First-principles data

Calculations on SiGe [Pmma] with DFT-PBE yield a volume of 22.0 Å³ per atom.
Calculations on zinc-blende CdTe [F-43m] with DFT-PBEsol yield a volume of 34.4 Å³ per atom. In the lab, CdTe (F-43m) shows a volume of 34.01 Å³/atom (diffraction).
Calculations on SnSi2CGe2 [Imm2] with PET-OMat-S (machine-learned potential) yield a volume of 19.5 Å³ per atom.
Calculations on Rb2ClI [P4/mmm] with DFT-r2SCAN yield a volume of 36.9 Å³ per atom.
With DFT-PBEsol, we obtain for gamma-CuI a volume of 26.2 Å³ per atom. In the lab, CuI (F-43m) shows a volume of 27.74 Å³/atom (diffraction).
Calculations on GeMg2Se3 [P-3m1, no. 164] with DFT-PBE yield a volume of 21.7 Å³ per atom.
With DFT-PBE, we obtain for CoCuAl2 [P4/mmm, no. 123] a volume of 12.5 Å³ per atom.
With DFT-PBE, we obtain for CoNiSi2 [Pmm2] a volume of 11.5 Å³ per atom.
With Stillinger-Weber (force field), we obtain for Cd4ZnS3Se2 [Imm2, no. 44] a volume of 24.8 Å³ per atom.
With DFT-r2SCAN, we obtain for RuRh3Al4 [Im-3m, no. 229] a volume of 13.2 Å³ per atom.
With DFT-PBE, we obtain for Cu2O [Pn-3m] a volume of 13.2 Å³ per atom. Experiment gives it a volume of 12.96 Å³/atom (diffraction).
With DFT-PBE, we obtain for Cs2RbGa9 [I-4m2] a volume of 27.1 Å³ per atom.